{"compound": "ordered LiIn0.5Al0.5Se2", "space_group": "I-4", "method": "HSE06", "volume [Å³/atom]": 24.7}
{"compound": "Cs2OsO2F4", "space_group": "C2/m", "method": "r2SCANh", "volume [Å³/atom]": 18.8}
{"compound": "ordered CsK1.5Na0.5H2F", "space_group": "C2", "method": "LDA", "volume [Å³/atom]": 20.7}
{"compound": "ZnCAs2", "space_group": "R-3m", "method": "LAK", "volume [Å³/atom]": 22.6}
{"compound": "ordered Si0.4375Ge0.5625", "space_group": "P3m1", "system": "+1.6% uniaxial strain along [0001]", "method": "HISS", "volume [Å³/atom]": 21.5}
{"compound": "magnesium zinc sulfide (MgZn5S6)", "space_group": "P3m1", "method": "optB86b-vdW", "volume [Å³/atom]": 20.2}
{"compound": "monoclinic copper germanium sulphide", "system": "+1.5% biaxial strain in the (001) plane", "method": "r2SCAN", "volume [Å³/atom]": 18.6}
{"compound": "titanium iridium arsenide (TiIrAs)", "space_group": "P-62m", "method": "HSE06", "volume [Å³/atom]": 15.0}
{"compound": "BaBe2PAs", "space_group": "I4mm", "method": "PBEsol", "volume [Å³/atom]": 18.3}
{"compound": "Ba2AuO2Cl", "space_group": "R-3m", "system": "-1% biaxial strain in the (11-20) plane", "method": "PBEsol", "volume [Å³/atom]": 24.9}
{"compound": "Ga3BP3Sb", "space_group": "Amm2", "method": "r2SCAN0", "volume [Å³/atom]": 19.5}
{"compound": "pyrite-type iridium(IV) oxide", "experiment": "IrO2 (P42/mnm): volume = 10.68 Å³/atom (diffraction)", "method": "SCAN", "volume [Å³/atom]": 9.7}
{"compound": "AlBN2", "space_group": "Cm", "method": "LDA", "volume [Å³/atom]": 8.8}
{"compound": "W-Cu compound WCu4", "space_group": "C2/m", "method": "vdW-DF3-opt1", "volume [Å³/atom]": 12.6}
{"compound": "niobium nickel silicide (Nb2NiSi2)", "space_group": "Immm", "method": "r2SCAN", "volume [Å³/atom]": 14.1}
{"compound": "WRu2Ag", "space_group": "Ama2", "method": "OFR2", "volume [Å³/atom]": 14.5}
{"compound": "Cu2GaAl", "space_group": "C2/m", "method": "r2SCAN+SOC", "volume [Å³/atom]": 13.4}
{"compound": "Cr-Ru-Pb compound CrRu2Pb", "space_group": "R-3m", "method": "r2SCAN", "volume [Å³/atom]": 15.5}
{"compound": "Mn2OsSi", "space_group": "Pmmm", "system": "+1.2% biaxial strain in the (100) plane", "method": "PBEsol", "remark": "doubtful", "volume [Å³/atom]": 12.1}
{"compound": "Hf4ZrN4", "space_group": "I4/m", "method": "r2SCAN", "volume [Å³/atom]": 13.0}
{"compound": "Cu-Hg-Al compound Cu3HgAl8", "space_group": "Pm-3m", "method": "HSE06", "volume [Å³/atom]": 16.9}
{"compound": "Nb-Rh-Al compound NbRhAl2", "space_group": "P4/mmm", "method": "r2SCAN", "volume [Å³/atom]": 14.9}
{"compound": "AgBiSTe", "space_group": "R3m", "method": "PET-OMat-S (machine-learned potential)", "volume [Å³/atom]": 26.1}
{"compound": "sodium niobium sulfide (NaNbS3)", "space_group": "R-3", "method": "SOGGA11", "volume [Å³/atom]": 24.8}